When the (110) surface of Nb2Ru3In in P4/mmm (4.5 Å film) is calculated with DFT-r2SCAN, the mean distance to the nearest neighbour is 2.551 Å, the distance between the film's outermost nuclei is 2.839 Å and the shortest distance between two atoms is 2.455 Å.

When La2Fe4AsPN2 in Amm2 is calculated with MACE-MPA-0 (machine-learned potential), the bulk modulus is 89 GPa.

When a neutral Ir_i center in tetragonal As4IrNi3Y2 in P-4m2 (30-atom cell) is calculated with DFT-PBEsol (remark: doubtful: a label or description may not fit the structure that was computed), the density of states within about 0.4 eV of the Fermi level is 0.450 states/eV per atom.

We ran DFT-r2SCAN on a Sb_Si center (8-fold site) in orthorhombic Ru5Si3 in Pbam (1 in 12) and found that its density of states within about 0.4 eV of the Fermi level is 0.703 states/eV per atom.

We ran optB88-vdW on a neutral Vac_C center (next to 3 Nb and 3 Y) in triclinic C3Nb2Y2 in P-1 (35-atom cell, from the pure elements) (remark: doubtful: it includes the strain energy of another functional's geometry) and found that its formation energy is 2.21 eV.

We ran DFT-HSE06 on a Te_P center (site 4 of 6) in monoclinic AsGa7P6 in Cm (1 in 12) (remark: doubtful: it includes the strain energy of another functional's geometry) and found that its substitution energy is 1.68 eV.

When undoped YVO4 (zircon, I41/amd) is measured, the band gap is 3.8 eV (single crystal, optical absorption and reflectance). When a Ge_V center in scheelite-type yttrium orthovanadate (25% Ge) is calculated with HISS (remark: doubtful: the cells may differ in a second way, such as a distortion that only some of them made, so their differences needn't come from the stated change), the calculated widest gap near the Fermi level is 4.004 eV, the calculated gap between filled and empty levels is 0.152 eV and the largest spin moment on one atom is 0.357 μB.

We ran DFT-r2SCAN on a neutral W vacancy in WMoIrRh in Pmmm (32-atom cell) and found that its density of states within about 0.4 eV of the Fermi level is 0.651 states/eV per atom.

When Zr substituting for V in VNbCSn in P-3m1 (1 in 8) is calculated with DFT-r2SCAN, the density of states within about 0.4 eV of the Fermi level is 0.558 states/eV per atom.

We ran SCAN+rVV10 on a neutral Vac_Br center in tetragonal phosphonium bromide in P4/nmm (48-atom cell) and found that its calculated widest gap near the Fermi level is 3.370 eV and its calculated gap between filled and empty levels is 0.209 eV.

When K2HfHF5 in Amm2 is calculated with SevenNet-l3i5 (machine-learned potential), the bulk modulus is 47 GPa.

When MgCu2P2O8 in P1 is calculated with DFT-PBEsol, the lattice constant a is 4.825 Å, the lattice constant b is 5.317 Å and the lattice constant c is 6.314 Å.